Simulation summary

Compound & Space group & System & Theory & Calculated E$_{gap}$ [eV] & experiment \\
\hline
Ta2V3Mn & R-3m & on the lattice of Zr2V3Mn & HISS & 0.00 & - \\
B$_5$N$_4$P & I$\bar{4}$, tetragonal & +2.4% uniaxial strain along [001] & LAK & 3.71 & - \\
LiPtTi$_4$ & P4/mmm, tetragonal & -1.6% biaxial strain in the (110) plane & DFT (PBEsol) & 0.00 & - \\
YSi$_2$TaO$_8$ & I$\bar{4}$m2, tetragonal & - & DD-r2SCANH & 6.20 & - \\
MgSeO4 & Cmcm & on the lattice of MgMoO4 & sX-LDA & 4.85 & - \\
Ni$_2$IrTa$_3$ & P4/mmm, tetragonal & - & HISS & 0.00 & - \\
palmierite-type Nb$_2$Ba$_3$O$_8$ & - & -2.4% biaxial strain in the (0001) plane, other dimensions held & hybrid DFT (HSE06) & 6.27 & - \\
AlNaSbH & P6$_3$mc, hexagonal & - & hybrid DFT (HSE06) & 2.20 & - \\
Y$_4$N$_3$ & Pm$\bar{3}$m, cubic & - & LAK & 0.00 & - \\
MgPd$_2$Hf & P6$_3$/mmc, hexagonal & - & GAM & 0.00 & - \\
V$_6$PbBa$_2$O$_{18}$ & C222, orthorhombic & - & WC & 2.85 & - \\
AgKF$_6$ & R$\bar{3}$m, rhombohedral & at 6 GPa & hybrid DFT (HSE06) & 3.25 & - \\
CdMg3O4 & Cmmm & - & vdW-DF-cx & 2.26 & - \\
AuBa$_2$As & R3m, rhombohedral & - & DFT-LDA & 0.57 & - \\
zincblende AlN & - & -1.5% uniaxial strain along [111] & PBE0 & 5.20 & unstrained AlN (zincblende, F-43m): band gap 5.4 eV (298 K) \\
CuBS$_2$ & P2$_1$, monoclinic & - & evGW0@PBEsol & 1.63 & CuBS2 (I-42d): optical gap 3.61 eV (at an unstated temperature, by diffuse reflectance, on a powder) \\